DFT results

| Formula | Symmetry | Case | Theory | Result | observed |
|---|---|---|---|---|---|
| Nb$_{2}$O$_{5}$ | C2, No. 5 | - | r2SCAN+rVV10 | volume 11.0 Å³ per atom | Nb2O5 (C2/c): volume 11.91 Å³/atom (diffraction) |
| Li$_{2}$ThC$_{3}$N$_{6}$ | P6$_{3}$22, No. 182 | - | r2SCAN | highest vibration at Γ, without the longitudinal shift 2236 cm⁻¹; strongest Raman line between 120 and 400 cm⁻¹ 265 cm⁻¹; scattering efficiency of the strongest Raman line between 120 and 400 cm⁻¹ 316.8 10⁻⁹ per cm and steradian; scattering efficiency of all the Raman lines between 120 and 400 cm⁻¹, longitudinal ones aside 681.5 10⁻⁹ per cm and steradian; share of the strongest Raman line between 120 and 400 cm⁻¹ in the spectrum's area 31 % | - |
| GaBaSbO | Cmcm, No. 63 | - | r2SCAN | density 5.95 g/cm³; energy above competing phases 178 meV/atom; cohesive energy 4.05 eV/atom | - |
| SnNa$_{2}$TeO$_{6}$ | P2$_{1}$/c, No. 14 | - | r2SCAN | net moment 0.00 μB per atom | - |
| AgPd$_{5}$P | P4/mmm, No. 123 | - | phonons alone in r2SCAN, at 300 K | mean free path of electrons at 300 K in r2SCAN 14.5 nm | - |
| LiH2AsO4 | Ama2 | - | r2SCAN+rVV10 | density 3.18 g/cm³; energy above competing phases 45 meV/atom; cohesive energy 4.06 eV/atom | - |
| Bi$_{2}$BaLi$_{2}$ | P4/nmm, No. 129 | - | r2SCAN+rVV10, from the optical spectrum | plasma energy of the free electrons 4.40 eV | - |
| YbMgGa4 | P-6m2 | - | linear response in PBEsol | electron-phonon coupling λ 0.20 | - |
| B-Ta$_{2}$O$_{5}$ | - | - | r2SCAN+rVV10 | net moment 0.00 μB per atom | - |
| Tl2NiMnO6 | R3 | - | HSE06 | energy of formation -1.05 eV per atom | - |
| NaSrSb | Pnma | - | HSE06 | volume 32.0 Å³ per atom | - |
| CoHfH$_{3}$ | Cmcm, No. 63 | - | r2SCAN | energy of formation -0.40 eV per atom | - |
| CrNbB$_{4}$ | Cmmm, No. 65 | - | the learned potential PET-OMATPES, at its own relaxed structure and not DFT's | volume in a learned potential, at its own relaxed structure 8.61 Å³ per atom; formation energy in a learned potential, at its own relaxed structures -0.456 eV per atom; energy above rivals in a learned potential, at its own relaxed structures 110 meV per atom | - |
| AuSbTe | P$\bar{3}$m1, No. 164 | - | r2SCAN+rVV10 | density 9.80 g/cm³; cohesive energy 3.09 eV/atom; states at Fermi level 0.435 per eV per atom | - |
| MgZn5O6 | P3m1 | - | r2SCAN | volume 11.8 Å³ per atom | - |
| BeMg$_{2}$C | P6$_{3}$/mmc, No. 194 | - | r2SCAN | energy of formation 0.08 eV per atom | - |
| Zr$_{2}$CBr$_{2}$ MXene | - | - | r2SCAN+rVV10, from the Fermi surface | mean plasma frequency 2.19 eV | - |
| TiAs | P6$_{3}$/mmc, No. 194 | - | rev-vdW-DF2 | energy of formation -0.97 eV per atom | - |
| K2IrH6 | Fm-3m | - | r2SCAN | calculated band gap 0.80 eV | - |
| NiPd2Te6 | P-3m1 | - | r2SCAN+rVV10 | volume 23.9 Å³ per atom | - |
| Al$_{2}$OsTc | P4/nmm, No. 129 | - | r2SCAN | density 10.31 g/cm³; energy above competing phases 22 meV/atom; cohesive energy 5.90 eV/atom; states at Fermi level 0.40 per eV per atom | - |
| CaTiOF4 | Cc | - | PBEsol | volume 14.0 Å³ per atom | - |
| MgSrGe$_{2}$O$_{6}$ | C2/c, No. 15 | temperature: 300 | r2SCAN | lattice thermal conductivity in its best direction at 300 K by the Boltzmann equation in r2SCAN 5.78 W/(m K); lattice thermal conductivity in r2SCAN at 300 K in the worst direction 4.43 W/(m K); ratio of the lattice thermal conductivity in r2SCAN at 300 K in the best direction to that in the worst 1.3; mean lattice thermal conductivity with one isotope of each element at 300 K by the Boltzmann equation in r2SCAN 5.20 W/(m K); mean width of the phonons, as a share of their frequency, in r2SCAN at 300 K 1.7 %; share of the lattice thermal conductivity that is tunnelling between modes at 300 K by the Boltzmann equation in r2SCAN 8 % | - |
| BiPbTl | P$\bar{6}$m2, No. 187 | - | r2SCAN | volume 31.9 Å³ per atom | - |